Simulation summary

crystal; symmetry; system; observed; method; remark; volume [Å³/atom]
AlB2-type yttrium diboride; P6/mmm; under uniaxial strain of -2% in the [112̄0] direction; unstrained YB2 (P6/mmm): volume = 11.98 Å³/atom (diffraction); PET-MAD-S 1.6 (machine-learned potential); -; 12
cubic lead titanate; Pm3̄m; -; PbTiO3 (P4mm): volume = 12.68 Å³/atom (298 K, diffraction); GGA-PBEsol; -; 12
Re6Pb2MnO18; R-3m; -; -; PBE+U; -; 14
Ga₅AlN₆; R3; under uniaxial strain of +0.5% in the [0001] direction; -; r2SCAN meta-GGA; -; 11
cubic lead hafnate; -; -; PbHfO3 (Pbam): volume = 14.10 Å³/atom (100 K, diffraction); r2SCAN meta-GGA; -; 14
EuSrVO4; I4mm; -1% uniaxial strain along [100]; -; PET-OMat-S (machine-learned potential); -; 14
rock-salt CrN; Fm-3m; -; volume = 8.92 Å³/atom (diffraction); GGA-PBEsol; not the ground state; 8
RuTl₃; P4₂/mnm; -; -; PET-OMat-S (machine-learned potential); -; 25
Ba₂ZrTiO₆; P4/mmm; under uniaxial strain of +1% in the [001] direction; -; MACE-MPA-0 (machine-learned potential); -; 14
Ge₂SiC; Pmm2; under uniaxial strain of +2% in the [010] direction; -; WC; -; 16
galena (PbS); Fm-3m; -1.2% uniaxial strain along [001]; unstrained PbS (Fm-3m): volume = 25.86 Å³/atom (120 K, diffraction); PET-OMat-S (machine-learned potential); -; 27
Li₂TaNbO₆; R3; -; -; MACE-MPA-0 (machine-learned potential); -; 11